Calculated properties

With PET-OMAD-S+D3(BJ) (machine-learned potential), we obtain for monoclinic ordered SiSe<sub>1.5</sub>S<sub>0.5</sub> (space group Cm, monoclinic) an average volume per atom of 24.2 Å³ per atom. Calculations on triclinic ordered Ge<sub>0.5</sub>Sn<sub>0.25</sub>Si<sub>0.25</sub>O<sub>2</sub> (space group P1, triclinic) with DFT-PBEsol yield an average volume per atom of 15.7 Å³ per atom. Calculations on CsNiCl3-type CsCdBr<sub>3</sub> with DFT-r2SCAN yield an average volume per atom of 35.2 Å³ per atom. In experiments on CsCdBr3 (P63mc), the volume is 34.87 Å³/atom (293 K, diffraction). Calculations on ZrGe2SiO8 (space group Pm) with DFT-PBEsol yield an average volume per atom of 9.8 Å³ per atom. Calculations on triclinic ordered In<sub>0.25</sub>Ga<sub>0.25</sub>Al<sub>0.5</sub>P (space group P1, triclinic) with PET-OMat-S (machine-learned potential) yield an average volume per atom of 22.2 Å³ per atom. Calculations on tetragonal HfO<sub>2</sub> with DFT-PBEsol yield an average volume per atom of 10.9 Å³ per atom. In experiments on HfO2 (P21/c), the volume is 11.53 Å³/atom (diffraction). Calculations on orthorhombic ordered In<sub>0.5</sub>Al<sub>0.5</sub>As<sub>0.5</sub>Sb<sub>0.5</sub> (space group Pmm2, orthorhombic) with DFT-PBEsol yield an average volume per atom of 28.4 Å³ per atom. With SevenNet-0 (machine-learned potential), we obtain for Al3In (space group Pm-3m) an average volume per atom of 19.4 Å³ per atom. Calculations on orthorhombic TaNi<sub>3</sub> intermetallic (space group Pmmn, orthorhombic) with PET-OMat-S (machine-learned potential) yield an average volume per atom of 12.3 Å³ per atom. When TaNi3 (Pmmn) is measured, the volume is 12.22 Å³/atom (diffraction). With MACE-MPA-0+D3(BJ) (machine-learned potential), we obtain for SnSSe (space group P3m1) an average volume per atom of 24.0 Å³ per atom. With PET-OMAD-S (machine-learned potential), we obtain for trigonal ordered GaP<sub>0.5</sub>As<sub>0.5</sub> (space group P3m1, trigonal) an average volume per atom of 21.4 Å³ per atom. Calculations on cubic Co<sub>4</sub>AlFe<sub>3</sub> intermetallic (space group Im-3m, cubic) with EAM (force field) yield an average volume per atom of 11.7 Å³ per atom. With PBE+D3(BJ), we obtain for YCl3 (space group C2/m) an average volume per atom of 30.0 Å³ per atom. In experiments on it, the volume is 31.05 Å³/atom (diffraction). Calculations on BiPd (space group P63/mmc) with DFT-PBEsol yield an average volume per atom of 22.1 Å³ per atom. In the lab, it shows a volume of 22.04 Å³/atom (diffraction). Calculations on ZnIn3Al6 (space group P1) with DFT-PBE yield an average volume per atom of 20.8 Å³ per atom. Calculations on orthorhombic manganese phosphide MnP (space group Pnma, orthorhombic) with DFT-PBEsol yield an average volume per atom of 11.4 Å³ per atom. Experimentally, it has a volume of 12.34 Å³/atom (diffraction).